PBE0@PBE run on Ga3AlO6 [R3], +3% biaxial strain in the (0001) plane finished: theoretical smallest direct gap = 4.733 eV [observed: Al0.5Ga1.5O3 (alloy, monoclinic beta, C2/m): band gap = 5.15 eV (film, XPS energy loss onset)]
DFT-LDA run on Ga4Te2SeS, 2D sheet, -1.2% biaxial strain in its plane finished: theoretical smallest direct gap = 1.450 eV